1. GeBi2S2Te2(10-11) slab (R-3m, No. 166), 3.5 Å film: DFT (PBE) surface energy 0.23 J/m2
2. Cu4Al(10-11) slab (R-3m, No. 166), 9.2 Å film: DFT (PBE) surface energy 1.20 J/m2
3. WMo2ReS8 (Pmm2): DFT (r2SCAN) density of states within about 0.4 eV of the Fermi level 0.228 states/eV per atom
4. zinc-blende CdS(110) slab, 10.3 Å film: DFT (PBEsol) surface energy 0.43 J/m2
5. VCo2Al (Fm-3m), neutral V vacancy, 32-atom cell: DFT (r2SCAN) (remark: doubtful: the average over energy may be far from the value at the Fermi level itself, and can even change the other way) spin polarisation near the Fermi level 62.36 %
6. NbMoN2 (P63/mmc, No. 194): DFT (PBE) volume 10.5 Å³/atom
7. ScCu2N2I (P-6m2, No. 187): DFT (r2SCAN) lattice constant a 3.267 Å, lattice constant c 9.427 Å, density 6.232 g/cm³, mean distance to the nearest neighbour 2.176 Å, shortest distance between two atoms 2.024 Å
8. RbNiCl3 (P63/mmc): DFT (PBEsol) (remark: not the ground state) largest spin moment on one atom 1.440 μB; vs experimental value: ordered moment 1.2 μB (for Ni, neutron diffraction)
9. Co2Ni2Cu, thin (001)-oriented layer, about 12 Å thick (on the ordered crystal's own axes), with Ru for the outermost Co: DFT (PBEsol) work function 5.06 eV
10. TaSiC2(11-20) slab (R3m, No. 160), 6.4 Å film: DFT (LDA) (remark: doubtful: it includes the strain energy of another functional's geometry) surface energy 2.28 J/m2
11. TiSn2S6 (C2/m): PBE+D3(BJ) energy of formation -0.79 eV/atom
12. TiMo3N4 (P-6m2, No. 187), Sb(Mo) center (site 2 of 2), 1 in 12: DFT (PBE) (remark: doubtful: it includes the strain energy of another functional's geometry) substitution energy 4.62 eV
13. CrTiHfN3 (I4mm, No. 107): DFT (LDA) (remark: doubtful: it includes the strain energy of another functional's geometry) energy of formation -1.89 eV/atom
14. MnPtAs(110) slab (F-43m, No. 216), 4.2 Å film: MACE-MPA-0 (machine-learned potential) surface energy 0.95 J/m2
15. wurtzite CdTe (P63mc), (11-20) surface, 9.2 Å film: PET-OMAD-S (machine-learned potential) surface energy 0.22 J/m2
16. CoNi2Si6(100) slab (I4/mmm, No. 139), 5.7 Å film: DFT (r2SCAN) density of states within about 0.2 eV of the Fermi level 0.476 states/eV per atom
17. TiSiC2 (P3m1, No. 156), neutral C(Si) center (site 2 of 2), 32-atom cell, from the pure elements: DFT (PBE) defect formation energy 4.63 eV
18. MgSn5O6 (Pmm2, No. 25): r²SCAN+rVV10 energy of formation -1.60 eV/atom
19. BiSbSe2S (R3m): r²SCAN+D3(BJ) calculated band gap 0.53 eV
20. ScBi2SbTe6, Pb(Bi) center (site 2 of 2) in a sheet, 1 in 4: PET-MAD-S 1.6 (machine-learned potential) substitution energy -0.32 eV
21. PtNiCu2Al4 (Pmm2): DFT (PBE) density of states within about 0.4 eV of the Fermi level 0.255 states/eV per atom
22. SrCaPBr (P4/mmm), (110) surface, 9.2 Å film: hybrid DFT (HSE06) electron affinity 2.37 eV
23. Cd2V2O7(110) slab (C2/m, No. 12), 5.5 Å film: DFT (r2SCAN) electron affinity 4.65 eV
24. WTiIr2O8(010) slab (Immm, No. 71), 9.7 Å film: DFT (PBEsol) density of states within about 0.2 eV of the Fermi level 0.669 states/eV per atom
25. α-quartz SiO2(10-10) slab (P3121, No. 152), 10.0 Å film: hybrid DFT (HSE06) calculated band gap 5.61 eV; vs experimental value: SiO2 (P3221): optical gap 8.5 eV (the onset of absorption, not the exciton's peak, at 80 K, by optical absorption, on a single crystal)
26. TiV3Pd4Si4 (Pm, No. 6): DFT (LDA) density of states within about 0.4 eV of the Fermi level 0.790 states/eV per atom, largest spin moment on one atom 0.006 μB
27. Sc2Se2Te, neutral Te vacancy in a sheet, 35-atom cell: DFT (PBE) height between the outermost atoms 6.488 Å, mean outward shift of the defect site's first shell of neighbours 0.197 Å, largest shift of a host atom 0.201 Å
28. anti-CdCl2-type Cs2O(11-20) slab, 14.4 Å film: DFT (r2SCAN) surface energy 0.23 J/m2
29. W2Mo(001) slab (I4/mmm, No. 139), 4.7 Å film: DFT (r2SCAN) density of states within about 0.2 eV of the Fermi level 1.980 states/eV per atom
30. wurtzite ZnSe (P63mc), (10-10) surface, 10.3 Å film: HSE06+D3(BJ) calculated smallest direct gap 2.846 eV; vs experimental value: bulk ZnSe (wurtzite, P63mc): band gap 2.8 eV (300 K, direct)
31. ordered Mo0.5W0.5O3 (P4mm, No. 99), N(O) center (next to 1 W), 1 in 24: DFT (PBE) net spin moment of the cell 1 μB, largest spin moment on one atom 0.394 μB
32. Ge2SiC (R3m), (11-20) surface, 7.1 Å film: rSCAN work function 4.72 eV